Calculated properties

Task: estimate the MACE-MPA-0 (machine-learned potential) result for orthorhombic Mg3S2Se (Immm, no. 71).
Answer: formation energy from the elements -1.36 eV/atom

Q: What does SG4 give for monoclinic AgCu3Au4Sn4 (C2/m, no. 12) (remark: doubtful: it includes the strain energy of another functional's geometry)?
A: The formation energy from the elements is -0.14 eV/atom.

Q: What does r2SCAN-L give for tetragonal Hf4NiSi (P4/mcc, no. 124) (remark: doubtful: it includes the strain energy of another functional's geometry)?
A: The formation energy from the elements is -0.49 eV/atom.

Task: estimate the TM result for tetragonal LaFeCoB2 (I-4m2, no. 119) (remark: doubtful: it includes the strain energy of another functional's geometry).
Answer: formation energy from the elements -0.40 eV/atom

Task: estimate the mBEEF result for monoclinic Ti6P2O (C2/m, no. 12) (remark: doubtful: it includes the strain energy of another functional's geometry).
Answer: formation energy from the elements -1.35 eV/atom

Q: What does r2SCAN give for tetragonal Li4SSe (P4/mmm, no. 123)?
A: The formation energy from the elements is -1.49 eV/atom.

Q: What does r2SCAN give for Ba4SnS5 (I4/m)?
A: The formation energy from the elements is -2.00 eV/atom.

Q: What does r2SCAN give for monoclinic MgZn2HgSeTe3 (Pm, no. 6)?
A: The formation energy from the elements is -0.67 eV/atom.

Task: estimate the SG4 result for HfTiTe6 (P1) (remark: doubtful: it includes the strain energy of another functional's geometry).
Answer: formation energy from the elements -0.55 eV/atom

Q: What does r2SCAN+D3(BJ) give for orthorhombic TaPt2 (Pnma, no. 62)?
A: The formation energy from the elements is -0.77 eV/atom.

Task: estimate the TM result for Ba2YO3F (P4/nmm) (remark: doubtful: it includes the strain energy of another functional's geometry).
Answer: formation energy from the elements -3.33 eV/atom

Task: estimate the PBEsol result for Ba5O4 (I4/m).
Answer: formation energy from the elements -2.26 eV/atom

Task: estimate the HSE06 result for Mo3Al8 (C2/m) (remark: doubtful: it includes the strain energy of another functional's geometry).
Answer: formation energy from the elements -0.40 eV/atom

Q: What does r2SCAN give for monoclinic Au2Rh2Ge2Se5S3 (Cm, no. 8)?
A: The formation energy from the elements is -0.36 eV/atom.

Q: What does SevenNet-0 (machine-learned potential) give for Ca3MgGe8O20 (Pm)?
A: The formation energy from the elements is -2.07 eV/atom.

Q: What does r2SCAN give for monoclinic AlInV2O8 (C2/m, no. 12)?
A: The formation energy from the elements is -2.60 eV/atom.

Task: estimate the PBEsol+D3 result for an ultrathin sheet of monoclinic In4S3Se3 (Pm, no. 6) (1L) (remark: doubtful: it includes the strain energy of another functional's geometry).
Answer: formation energy from the elements -0.53 eV/atom

Task: estimate the PBEsol result for orthorhombic La3Cu2Sn2 (Immm, no. 71).
Answer: formation energy from the elements -0.52 eV/atom

Q: What does MACE-MPA-0 (machine-learned potential) give for orthorhombic YLu3S3O4 (Amm2, no. 38)?
A: The formation energy from the elements is -2.97 eV/atom.

Q: What does PET-OMat-S (machine-learned potential) give for cubic ytterbium hexaboride (Pm-3m, no. 221)?
A: The formation energy from the elements is -0.33 eV/atom.

Task: estimate the optB88-vdW result for Ag2GeTe3 (Imm2) (remark: doubtful: it includes the strain energy of another functional's geometry).
Answer: formation energy from the elements 0.00 eV/atom

Q: What does LDA give for orthorhombic Hf4RhPd (Cmmm, no. 65) (remark: doubtful: it includes the strain energy of another functional's geometry)?
A: The formation energy from the elements is -0.58 eV/atom.

Q: What does r2SCAN give for UHg2 (P6/mmm) (remark: doubtful: it includes the strain energy of another functional's geometry)?
A: The formation energy from the elements is -0.08 eV/atom.
Experiment gives it a formation enthalpy of -3.9 kcal/mol.

Task: estimate the SCAN+rVV10 result for rhombohedral K2Rb2CdP2 (R3m, no. 160).
Answer: formation energy from the elements -0.43 eV/atom

Task: estimate the PBEsol result for hexagonal Sr3PtAl3Sn2 (P-62m, no. 189).
Answer: formation energy from the elements -0.59 eV/atom

Q: What does r2SCAN+rVV10 give for tetragonal TiW4 (I4/m, no. 87)?
A: The formation energy from the elements is -0.07 eV/atom.

Q: What does HSE06 give for Cu3Au-type Pt3Sn (remark: doubtful: it includes the strain energy of another functional's geometry)?
A: The formation energy from the elements is -0.55 eV/atom.
Experiment gives Pt3Sn (Pm-3m) a formation enthalpy of -200.8 kJ/mol (298 K, direct calorimetry).

Q: What does MACE-MPA-0 (machine-learned potential) give for tetragonal SrPbSn2O6 (I-42m, no. 121)?
A: The formation energy from the elements is -1.96 eV/atom.

Q: What does PET-OMat-S (machine-learned potential) give for monoclinic NiPd3Pt4Sn4 (Cm, no. 8)?
A: The formation energy from the elements is -0.41 eV/atom.

Q: What does r2SCAN give for Ti2MoCu (Fm-3m)?
A: The formation energy from the elements is -0.12 eV/atom.

Task: estimate the vdW-DF3-opt2 result for tetragonal YGeS (I4/mmm, no. 139) (remark: doubtful: it includes the strain energy of another functional's geometry).
Answer: formation energy from the elements -1.51 eV/atom

Task: estimate the r2SCAN result for Ca3Ni4In4 (I-43m).
Answer: formation energy from the elements -0.36 eV/atom